* WMoS2Se2 (P-6m2): optB88-vdW average volume per atom 19.9 A^3/atom
* orthorhombic cadmium zinc telluride CdZn2Te3 (C222_1, no. 20): revPBE+D3 average volume per atom 31.0 A^3/atom
* monoclinic intermetallic AuInSn3 (Cc, no. 9), -1.5% uniaxial strain along [001]: r2SCAN average volume per atom 25.1 A^3/atom
* cubic magnesium yttrium antimonide Mg3Y2Sb4 (P-43m, no. 215): MACE-MPA-0 (machine-learned potential) average volume per atom 35.9 A^3/atom
* orthorhombic molybdenum rhenium sulfide Mo3ReS8 (Pmm2, no. 25): optB88-vdW average volume per atom 18.2 A^3/atom
* orthorhombic sodium cadmium antimonide NaCdSb (Pnma, no. 62), +0.8% biaxial strain in the (001) plane: PBEsol average volume per atom 26.6 A^3/atom
* rhombohedral Mg2TiGeO6 (R3, no. 146), +1% biaxial strain in the (0001) plane: PBE average volume per atom 10.4 A^3/atom
* hexagonal intermetallic MoRu (P-6m2, no. 187): PBEsol average volume per atom 14.3 A^3/atom
* Sc2AlP3 (P-6m2): PBEsol average volume per atom 17.8 A^3/atom
* monoclinic potassium scandium zinc fluoride KScZn2F8 (Cm, no. 8): WC average volume per atom 13.4 A^3/atom
* cubic lead (Fm-3m, no. 225): PBEsol+SOC average volume per atom 30.1 A^3/atom [lab value: volume 30.33 Å³/atom (diffraction)]
* hexagonal niobium tungsten molybdenum sulfide NbWMo2S8 (P-6m2, no. 187), at 1.5 GPa: LDA average volume per atom 16.8 A^3/atom